DFT results

Crystal & Symmetry & System & measured & Functional & Remark & Result \\
\hline
arsenopyrite FeAsS & - & (0 1 0) slab, film thickness 14.0 Å & - & SevenNet-l3i5 (machine-learned potential) & - & E$_{surf}$ 1.00 J/m2 \\
half-Heusler MgAgSb & - & Ge at the Sb position (GeSb), site fraction 1/8 & - & r2SCAN meta-GGA & doubtful & substitution energy 0.50 eV \\
lanthanum cobalt carbide (LaCo$_2$C$_2$) & I4/mmm & neutral La-site vacancy (VLa), simulation box of 25 atoms & - & DFT (PBEsol) & - & electronic density of states near the Fermi level (within about 0.4 eV) 0.383 states/eV per atom \\
zirconium tungsten carbide (ZrWC$_2$) & - & thin film exposing the (11$\bar{2}$0) face, around 9 Å in thickness, indices relative to the ordered structure's axes, outermost W exchanged for V & - & r2SCAN meta-GGA & - & electronic density of states near the Fermi level (within about 0.2 eV) 0.261 states/eV per atom; DOS spin polarization near E$_F$ 25.68 %; maximum site-projected spin moment 0.623 μB \\
Li2LuCl5 & I4/m & (100) surface, 8.1 Å film & - & DFT (PBE) & - & ionization energy 7.49 eV \\
Ag-Cu-Sn compound AgCu$_5$Sn$_2$ & Pmm2 & neutral Sn-site vacancy (VSn) (site 2 of 2), supercell size: 32 atoms, reference: pure elements & - & r2SCAN meta-GGA & - & formation enthalpy 1.54 eV \\
InGaAl2O6 & R3 & Pb substituting for Ga, 1 in 4 & - & r2SCAN meta-GGA & - & net spin magnetic moment per cell 1 μB; maximum site-projected spin moment 0.238 μB \\
In$_2$GaAs$_2$Sb & P3m1 & neutral Sb antisite on the As site (SbAs) (site 2 of 4), simulation box of 36 atoms & - & DFT (PBEsol) & - & mean outward relaxation of the nearest neighbours around the defect 0.133 Å; greatest distance moved by any host atom 0.136 Å \\
Mg$_2$Cd$_2$CaZnO$_6$ & Cm & - & - & DFT-LDA & doubtful: it includes the strain energy of another functional's geometry & mixing energy relative to MgCdZnO$_3$ and MgCdCaO$_3$ in the Cm structure 22.79 meV per atom \\
Si3As4 & P31c & Al substituting for Si (site 2 of 2), 1 in 12 & - & r2SCAN meta-GGA & - & calculated largest gap near E$_F$ 0.393 eV; calculated occupied-unoccupied gap 0.000 eV \\
BaSrZr2O6 & I-42m & - & - & DFT (PBEsol) & - & lowest zone-center optical phonon frequency (negative if imaginary) -54.41 cm-1; mean electronic dielectric constant ε$_∞$ 4.823; orientationally averaged refractive index in the long-wavelength limit 2.196; optical anisotropy Δn (n$_e$ − n$_o$) 0.027 \\
SrSc2ZrO6 & Pmc21 & neutral O vacancy (site 4 of 4), 40-atom cell & - & DFT (PBEsol) & - & mean outward relaxation of the nearest neighbours around the defect 0.020 Å; greatest distance moved by any host atom 0.126 Å \\
titanium nitride (TiN) & - & (1 1 0) slab, film thickness 5.9 Å & - & r2SCAN meta-GGA & - & E$_{surf}$ 3.03 J/m2 \\
ordered Sc$_{0.5}$Al$_{0.5}$N & P3m1 & (11$\bar{2}$0) slab, film thickness 5.0 Å & - & DFT (PBEsol) & - & EA 2.59 eV \\
akimotoite (MgSiO3) & R-3 & - & a = 4.744, c = 13.566 Å (akimotoite, 298 K), density 3813 kg/m³ (ilmenite) & DFT-LDA & - & a 4.701 Å; c 13.42 Å; volumetric mass density 3.893 g cm⁻³; ⟨d$_{NN}$⟩ 1.800 Å; minimum atomic pair distance r$_{min}$ 1.756 Å \\
In$_4$Ga$_2$As$_3$P$_3$ & P1 & - & - & MACE-MPA-0 (machine-learned potential) & - & longitudinal wave velocity of the polycrystalline aggregate 4.510 km s⁻¹; aggregate shear-wave velocity V$_S$ 2.384 km s⁻¹; Debye temperature from elastic constants 267.7 K \\
BiSbTe$_3$ & P2/m & atomically thin sheet, 1L & - & PBE+D3 & doubtful: it includes the strain energy of another functional's geometry & cleavage energy 0.35 J/m2 \\
PtS2 & P-3m1 & sheet, 2 layers & - & HSE06 hybrid DFT & - & ionization energy 5.97 eV \\
Al$_2$CS & R3m & neutral Al-site vacancy (VAl) (3-fold site), -2% biaxial strain in the (0001) plane of the ordered structure, 28-atom supercell & - & DFT (PBEsol) & - & net spin magnetic moment per cell 1 μB; maximum site-projected spin moment 0.096 μB \\
indium gallium aluminum nitride (InGa$_2$Al$_3$N$_6$) & Cm & - & - & DFT (PBE) & doubtful: it includes the strain energy of another functional's geometry & ΔE$_f$ -0.79 eV atom⁻¹ \\
gallium phosphide (GaP) & - & neutral P antisite on the Ga site (PGa), 32-atom supercell, Ga-rich conditions & - & PET-OMat-S (machine-learned potential) & - & formation enthalpy 3.44 eV \\
BaZnO2 & P3121 & (10-10) surface, 17.0 Å film & - & DFT-LDA & doubtful: it includes the strain energy of another functional's geometry & E$_{surf}$ 1.01 J/m2 \\
wurtzite BP & P6$_3$mc & - & - & MACE-MPA-0 (machine-learned potential) & - & frequency of the highest optical mode at Γ in the computed cell 509.4 cm-1 \\
Ga$_3$NO$_3$ & P6$_3$/m & - & - & PBE+D3(BJ) & doubtful: the gap is so narrow that the bands may be crossed or inverted & calculated smallest valence-to-conduction band gap at the same k-point 0.138 eV \\
rutile (TiO$_2$) & - & (1 0 0) slab, film thickness 11.5 Å & TiO2 (P42/mnm): ionisation energy 8.2 eV ((110) face) & rSCAN & - & ionization energy 8.09 eV \\
Ba2SrPt3Sb3 & R32 & Cd substituting for Sb, 1 in 12 & - & DFT (PBEsol) & - & substitution energy 1.47 eV \\
sulvanite-type Cu3NbS4 & P-43m & - & volume 20.80 Å³/atom (294 K, diffraction) & r2SCAN+D3(BJ)-ATM & - & volume 20.2 Å^3/atom \\
VO$_2$(R) & - & (0 0 1) slab, film thickness 7.1 Å & - & DFT (PBE) & - & ⟨d$_{NN}$⟩ 1.836 Å; slab thickness between the outermost nuclei 5.667 Å; minimum atomic pair distance r$_{min}$ 1.771 Å \\
sodium rhenium oxide (Na$_5$ReO$_6$) & C2/m & neutral O-site vacancy (VO) (site 1 of 2), simulation box of 36 atoms & - & DFT (PBEsol) & - & greatest distance moved by any host atom 0.375 Å \\
indium gallium nitride (In$_5$GaN$_6$) & P31m & Pb at the In position (PbIn) (site 2 of 2), site fraction 1/15 & - & r2SCAN+rVV10 & - & calculated largest gap near E$_F$ 0.354 eV; calculated occupied-unoccupied gap 0.000 eV \\
lithium strontium indium phosphide (LiSrIn$_3$P$_4$) & P$\bar{4}$3m & Cd at the In position (CdIn), x_Cd = 16.7% & - & DFT (PBEsol) & - & average distance from the dopant site to its 4 nearest neighbors 2.608 Å; relative change in mean atomic volume 0.014 % \\
rhombohedral MoS$_2$ & - & - & - & LAK & - & calculated smallest valence-to-conduction band gap at the same k-point 1.861 eV \\